First-principles data

[PET-OMat-S (machine-learned potential)] orthorhombic Ni₂PtMn (space group Pmmm): mean atomic volume = 12.7 Å3/atom
[r²SCAN] B-tantala (space group C2/c), ε_biax = +2.4% in the (001) plane: a-axis length = 13.15 Å, b-axis lattice constant = 4.990 Å, unit cell dimension c = 5.444 Å, mass density = 8.463 g/cm³, mean nearest-neighbour (NN) spacing = 1.911 Å, d_min(Ta–first shell) = 1.852 Å [expt.: Ta2O5 (C2/c): a = 12.785, b = 4.854, c = 5.528 Å (X-ray powder diffraction, on the paper's own axes); unstrained Ta2O5 (phase not stated): density = 8.2 g/cm³ (printed as specific gravity)]
[MACE-MPA-0 (machine-learned potential)] tetragonal TiMoN₂ (space group P4/mmm): min. optical phonon freq. at Γ (imag. as negative) = -162.5 cm⁻¹
[HSE06] 1T-tin(IV) sulfide, uniaxial strain ∥ [1-100]: +1%: calculated energy band gap = 1.82 eV [expt.: SnS2 (P-3m1): band gap = 2.1 eV (n-type)]
[PBEsol] K6Si2O7 (space group P21/c), +1.6% uniaxial strain along [010]: effective mass of electrons = 0.47 mₑ
[r2SCAN+D3(BJ)] antiperovskite Ca3SnO (space group Pm-3m), +2.4% shear strain between [001] and [110] (remark: doubtful: the gap is so narrow that the bands may be crossed or inverted): calculated direct gap Eg,dir = 0.105 eV
[SCAN] monoclinic Pd₃Pt₄CoSi₈ (space group Pm), uniaxial strain ∥ [100]: +3.6%: N(E) within ~0.4 eV of EF = 0.252 states/eV per atom
[PET-OMAD-S (machine-learned potential)] rhombohedral HgRb₄P₂ (space group R-3m): min. optical phonon freq. at Γ (imag. as negative) = 35.26 cm⁻¹
[r2SCAN+D3(BJ)] Li4CaCdSn2 (space group R-3m): N(E) within ~0.2 eV of EF = 0.209 states/eV per atom
[r2SCAN+rVV10] monoclinic Ni₃CoGeSi₃ (space group Pm): N(E) within ~0.2 eV of EF = 0.274 states/eV per atom
[LDA] orthorhombic ordered Mg₀.₄Zn₀.₆O (space group Imm2), (001) plane strained biaxially by +1%, remaining dimensions unchanged: calculated direct gap Eg,dir = 1.551 eV [expt.: Mg0.4Zn0.6O (alloy, wurtzite, P63mc): optical gap = 4.35 eV (film, 298 K, approximate, excitonic absorption edge, barrier layers, optical transmittance)]
[SevenNet-0 (machine-learned potential)] hexagonal K₃Br₂I (space group P-6m2): formation energy from the elements = -1.76 eV atom⁻¹